{"compound": "fluorite-type CoSi2", "system": "+2% biaxial strain in the (001) plane", "method": "LDA", "volume [Å³ per atom]": 12.5, "experimental value": "unstrained CoSi2 (Fm-3m): volume = 12.87 Å³/atom (diffraction)"}